Calculated properties

| crystal | symmetry | case | functional | remark | result | experimental value |
|---|---|---|---|---|---|---|
| Fr₂BaSrF₆ | Fm-3m, cubic | (111) biaxial strain, ε = +1% | GGA-PBEsol | - | strain-induced change in total energy 0.681 meV per atom; mean in-plane stress (negative in compression) 0.466 GPa | - |
| Hg₂Zn₃S₂Te₃ | R3m, rhombohedral | strained +1.5% in shear between [1-100] and [11-20] | r²SCAN | - | strain-induced change in total energy 0.358 meV per atom; tangential stress 0.300 GPa | - |
| γ-tellurium dioxide | P2₁2₁2₁, orthorhombic | -2.4% uniaxial deformation along [100] | r²SCAN | - | d_max from Te to its first coordination shell 2.192 Å; avg. transverse strain ε_T 0.264 % | - |
| SrAl₂Zn₂Ga₂ | R-3m, rhombohedral | - | r²SCAN | - | DOS within ~0.2 eV of E_F 0.306 states/eV per atom | - |
| MgZn₂O₃ | I-4m2, tetragonal | pressure: 15 GPa | M06-SX | - | computed E_gap 3.8 eV | MgZn2O3 (alloy, P63mc): band gap = 3.99 eV (film, optical transmission) |
| ordered Sn₀.₄Si₀.₁Ge₀.₅ | Imm2, orthorhombic | (010)-plane biaxial strain: -3%, cell clamped out of plane | GGA-PBEsol | without LO-TO splitting | ω_max(Γ) 370 cm^-1 | - |
| KNa2Sb | Fm-3m | - | LDA | - | isotropic shear modulus μ (Hill approximation) 16.18 GPa; VRH-averaged elastic modulus E 39.52 GPa; elastic stiffness constant C11 38.10 GPa; elastic stiffness constant C12 16.35 GPa; elastic stiffness constant C44 21.13 GPa | - |
| TiSeTe | P-3m1, trigonal | - | LDA | - | DOS within ~0.2 eV of E_F 0.464 states/eV per atom | - |
| Cs₃LuBrCl₅ | P1, triclinic | - | GGA-PBEsol | - | E_form -2.2 eV/atom | - |
| Zn₄HfSn₃O₁₂ | P-1, triclinic | - | GGA-PBEsol | - | average ε_∞ 5.058; mean long-wavelength refractive index 2.249 | - |
| L10 VIr | P4/mmm | - | r2SCAN-L | - | DOS within ~0.2 eV of E_F 1.117 states/eV per atom; average band velocity magnitude at E_F 4.289 10⁵ m/s | - |
| ordered RuAl₀.₅Ga₀.₅ | P4/mmm, tetragonal | - | revTPSS | - | DOS within ~0.4 eV of E_F 0.791 states/eV per atom; mixing energy relative to RuAl and RuGa in the Pm-3m structure -7.088 meV per atom | - |
| Be5Pt | F-43m | -1.2% biaxial strain in the (001) plane | PET-OMat-S (machine-learned potential) | - | strain-induced change in total energy 3.532 meV per atom; mean in-plane stress (negative in compression) -5.467 GPa | - |
| BaAg₂SiS₃Se | P1, triclinic | - | PET-OMat-S+D3(BJ) (machine-learned potential) | - | B_0 48 GPa | - |
| KSrRhH₆ | F-43m, cubic | - | GGA-PBEsol | - | volume per atom 13 Å³ per atom | - |
| RbAu₃Si | R3m, rhombohedral | (11-20) biaxial strain, ε = +0.5% | N12 | - | strain-induced change in total energy 0.279 meV per atom; mean in-plane stress (negative in compression) 0.420 GPa | - |
| K₂CdBr₂Cl₂ | C2/m, monoclinic | (001) biaxial strain, ε = -1.5% | HSE | - | lowest optical-branch frequency at the BZ center (negative for an imaginary mode) 48.73 cm^-1 | - |
| Mg₂Cd₂HgSeTe₄ | Cm, monoclinic | - | r²SCAN | - | m_e* 0.13 m0 | - |
| NaLa2InTe4 | P2/m | - | r²SCAN | without LO-TO splitting | ω_max(Γ) 146 cm^-1 | - |
| K₂BaSnI₆ | R3, rhombohedral | uniaxial [11-20] strain of +1.6%, laterally clamped | MACE-MPA-0 (machine-learned potential) | - | lowest optical-branch frequency at the BZ center (negative for an imaginary mode) 27.96 cm^-1 | - |
| Ag₂NaTa₃O₉ | P-3m1, trigonal | - | MACE-MPA-0+D3(BJ) (machine-learned potential) | - | B_0 199 GPa | - |
| RhAgCu2 | Pmm2 | - | LDA | - | volume per atom 13 Å³ per atom | - |
| K₂HOCl | P2₁/m, monoclinic | - | r2SCAN+D3(BJ) | - | average ε_∞ 2.276; mean long-wavelength refractive index 1.509 | - |
| La₂NiZn | Amm2, orthorhombic | - | GGA-PBEsol | - | DOS within ~0.2 eV of E_F 1.063 states/eV per atom; average band velocity magnitude at E_F 2.328 10⁵ m/s | - |